With r2SCAN+rVV10, we obtain for Mg3HgS2Te2 (R3m) a computed band gap of 0.70 eV. With HSE, we obtain for Pb6SSe5 (C2/m) a computed band gap of 0.71 eV. With HSE, we obtain for IrLiRb2I5Br (Cm) a computed band gap of 2.66 eV. With HSE, we obtain for the Zr-Ag compound Zr3Ag (Pm-3n) a computed band gap of 0.00 eV. Calculations on Zn5SSe3Te (R3m) with vdW-DF-C09 yield a computed band gap of 0.00 eV. Calculations on PbCdSe2 (R3m) with HISS+SOC yield a computed band gap of 1.24 eV. With HSE, we obtain for TiRhCuSi2 (titanium rhodium copper silicide) (I-4m2) a computed band gap of 0.00 eV. With HSE, we obtain for marcasite FeS2 (Pnnm) (at 4 GPa) a computed band gap of 2.18 eV. Calculations on Mg2SiGeSe6 (R3) with HSE yield a computed band gap of 1.07 eV. Calculations on K3Nb2BiO9 (potassium niobium bismuth oxide) (P-3m1) with B3PW91 yield a computed band gap of 3.09 eV. Experiment gives PbWO4 (I41/a) an optical gap of 3.8 eV (Urbach fit of room-temperature absorption edge). With HSE, we obtain for stolzite (lead tungsten oxide) (initialized in the I41/a phase) a computed band gap of 4.43 eV. Calculations on the Hf-Nb-Zn compound HfNb3Zn4 (I4/mmm) with GGA-PBEsol yield a computed band gap of 0.00 eV. With optPBE-vdW, we obtain for InGaAlSbP4 (Pm) a computed band gap of 0.00 eV. Calculations on Rb2CdF2Cl2 (I4/mmm) (at 6 GPa) with r²SCAN yield a computed band gap of 4.78 eV. With r²SCAN, we obtain for RbKPtC2 (rubidium potassium platinum carbide) (P3m1) a computed band gap of 1.13 eV. Calculations on BaAgAuTe2 (barium silver gold telluride) (Cmme) with GGA-PBEsol yield a computed band gap of 0.25 eV.